Simulation summary

When BaCuSF [P4/nmm] is calculated with r2SCANh, the lattice parameter along the a axis is 4.098 Å and the cell parameter along the c axis is 9.049 Å. Experiment gives it a = 4.123, c = 9.033 Å.

We ran rev-vdW-DF2 on Sn2P2Se6 [P21/c] and found that its lattice parameter along the a axis is 6.907 Å, its lattice parameter b is 7.632 Å, its cell parameter along the c axis is 11.678 Å and its lattice angle β is 124.69 deg. When it is measured, a = 6.81, b = 7.679, c = 11.706 Å (diffraction structure determination, on the paper's own axes).

When ScCu2 [I4/mmm] is calculated with revTPSS, the lattice parameter along the a axis is 3.243 Å and the cell parameter along the c axis is 8.313 Å.

When trigonal Se is calculated with PBE0, the lattice parameter along the a axis is 4.846 Å and the cell parameter along the c axis is 4.876 Å. As measured, it has a = 4.36, c = 4.95 Å (298 K, crystalline).

When K2B4O7 [P-1] is calculated with vdW-DF2, the lattice parameter along the a axis is 6.574 Å, the lattice parameter b is 9.735 Å, the cell parameter along the c axis is 10.546 Å, the unit cell angle ∠(b, c) is 89.27 deg, the lattice angle β is 77.40 deg and the unit cell angle ∠(a, b) is 78.97 deg.

When Sr<sub>2</sub>InNbO<sub>6</sub> [P2<sub>1</sub>/c, #14] is calculated with r2SCANh, the lattice parameter along the a axis is 5.721 Å, the lattice parameter b is 5.751 Å, the cell parameter along the c axis is 9.921 Å and the lattice angle β is 125.30 deg. In experiments on it, a = 5.735, b = 5.742 Å (neutron powder diffraction, on the paper's own axes).

We ran PBE on CsCdAuS2 [Cmme] and found that its lattice parameter along the a axis is 6.840 Å, its lattice parameter b is 14.197 Å and its cell parameter along the c axis is 6.219 Å. Measurements on it find a = 6.583, b = 14.055, c = 6.037 Å (diffraction, on the paper's own axes).

When zircon-type LuVO<sub>4</sub> [I4<sub>1</sub>/amd, #141] is calculated with AM05, the lattice parameter along the a axis is 7.034 Å and the cell parameter along the c axis is 6.183 Å. As measured, it has a = 7.026, c = 6.231 Å (zircon).

When PrLuSe3 [Cmcm] is calculated with r2SCAN+D4, the lattice parameter along the a axis is 4.025 Å, the lattice parameter b is 13.060 Å and the cell parameter along the c axis is 9.937 Å. As measured, it has a = 4.005, b = 12.996, c = 9.865 Å (single crystal, 193 K, single-crystal X-ray diffraction, on the paper's own axes).

We ran vdW-DF2 on Ru3Sn7 [Im-3m] and found that its lattice parameter along the a axis is 9.816 Å. Experiment gives it a = 9.353 Å (293 K, diffraction).

When NaCl-type CaSe is calculated with HSE06+D3, the lattice parameter along the a axis is 5.836 Å. Measurements on CaSe (Fm-3m) find a = 5.91 Å (rocksalt).

When NaBO<sub>2</sub> [R-3c, #167] is calculated with revPBE, the lattice parameter along the a axis is 12.113 Å and the cell parameter along the c axis is 6.861 Å. In the lab, it shows a = 11.93, c = 6.46 Å.

We ran vdW-DF2 on NaSc(SeO3)2 [#62] and found that its lattice parameter along the a axis is 13.021 Å, its lattice parameter b is 5.637 Å and its cell parameter along the c axis is 8.367 Å. As measured, it has a = 12.807, b = 5.465, c = 8.141 Å (298 K, diffraction, on the paper's own axes).

When InPS<sub>4</sub> [I-4, #82] is calculated with BEEF-vdW, the lattice parameter along the a axis is 5.856 Å and the cell parameter along the c axis is 9.226 Å. In the lab, it shows a = 5.623, c = 9.058 Å (diffraction).

We ran revPBE on B11 TiAu [P4/nmm] and found that its lattice parameter along the a axis is 3.369 Å and its cell parameter along the c axis is 6.158 Å. In the lab, it shows a = 3.335, c = 6.028 Å.

We ran rVV10 on TmZn [Pm-3m] and found that its lattice parameter along the a axis is 3.529 Å. When TmZn (Pm-3m) is measured, a = 3.514 Å (diffraction).

We ran revPBE on Na<sub>2</sub>Ti<sub>6</sub>O<sub>13</sub> [C2/m, #12] and found that its lattice parameter along the a axis is 15.428 Å, its lattice parameter b is 3.774 Å, its cell parameter along the c axis is 9.346 Å and its lattice angle β is 99.63 deg.

When Cu2Sb [P4/nmm] is calculated with vdW-DF3-opt2, the lattice parameter along the a axis is 4.003 Å and the cell parameter along the c axis is 6.126 Å. In the lab, it shows a = 3.99, c = 6.09 Å (Cu2Sb type).

When monticellite (CaMgSiO4) [Pnma] is calculated with LAK, the lattice parameter along the a axis is 11.111 Å, the lattice parameter b is 6.378 Å and the cell parameter along the c axis is 4.819 Å. Experiment gives it a = 11.11, b = 6.389, c = 4.828 Å (diffraction, on the paper's own axes).

We ran rev-vdW-DF2 on La<sub>3</sub>CuO<sub>2</sub>S<sub>3</sub> [Pnma, #62] and found that its lattice parameter along the a axis is 14.009 Å, its lattice parameter b is 3.925 Å and its cell parameter along the c axis is 12.480 Å. In experiments on La3CuO2S3 (Pnma), a = 14.032, b = 3.934, c = 12.521 Å (diffraction, on the paper's own axes).

When Rb<sub>2</sub>CuVS<sub>4</sub> [Fddd, #70] is calculated with LAK, the lattice parameter along the a axis is 5.487 Å, the lattice parameter b is 13.458 Å and the cell parameter along the c axis is 23.461 Å. As measured, it has a = 5.448, b = 13.31, c = 23.431 Å (X-ray diffraction, on the paper's own axes).

We ran HSE06 on FeOCl [Pmmn, #59] and found that its lattice parameter along the a axis is 3.312 Å, its lattice parameter b is 3.776 Å and its cell parameter along the c axis is 8.853 Å. In the lab, it shows a = 3.79 Å (on the paper's own axes).

When HoPt<sub>3</sub> [Pm-3m, #221] is calculated with r2SCAN+D3, the lattice parameter along the a axis is 4.055 Å. Measurements on it find a = 4.058 Å (ordered Cu3Au type).

When ZrSeS [P3m1, #156] is calculated with LDA, the lattice parameter along the a axis is 3.646 Å and the cell parameter along the c axis is 5.817 Å.

We ran LAK on YbTe [Fm-3m] and found that its lattice parameter along the a axis is 6.380 Å. In experiments on YbTe (Fm-3m), a = 6.36 Å.

When dolomite CaMg(CO3)2 [R-3] is calculated with MS2, the lattice parameter along the a axis is 4.808 Å and the cell parameter along the c axis is 15.984 Å. Experiment gives CaMg(CO3)2 (R-3) a = 4.808, c = 16.01 Å (dolomite).

When rock salt NaF [Fm-3m, #225] is calculated with r2SCAN0, the lattice parameter along the a axis is 4.564 Å. Experiment gives it a = 4.623 Å (fcc, 298 K).

We ran HSE06 on cubic CdF<sub>2</sub> and found that its lattice parameter along the a axis is 5.418 Å. In the lab, CdF2 (Fm-3m) shows a = 5.388 Å.

We ran optB88-vdW on Ba<sub>5</sub>Ta<sub>4</sub>O<sub>15</sub> [P-3m1, #164] and found that its lattice parameter along the a axis is 5.818 Å and its cell parameter along the c axis is 11.866 Å. Experimentally, it has a = 5.789, c = 11.82 Å (298 K, diffraction).

When bismuthinite (Bi2S3) [Pnma] is calculated with r2SCAN-L, the lattice parameter along the a axis is 11.620 Å, the lattice parameter b is 4.007 Å and the cell parameter along the c axis is 11.182 Å. In experiments on Bi2S3 (Pnma), a = 11.322 Å (powder X-ray diffraction, on the paper's own axes).

We ran LAK on half-Heusler ZrNiSn [F-43m, #216] and found that its lattice parameter along the a axis is 6.216 Å. Experiment gives ZrNiSn (F-43m) a = 6.11 Å (half-Heusler, MgAgAs type).

When SrSn2Se4 [Fdd2] is calculated with MS2 (remark: it relaxed far from the starting structure), the lattice parameter along the a axis is 21.160 Å, the lattice parameter b is 21.311 Å and the cell parameter along the c axis is 15.006 Å. Experimentally, it has a = 21.892, b = 21.893, c = 13.547 Å (293 K, diffraction, on the paper's own axes).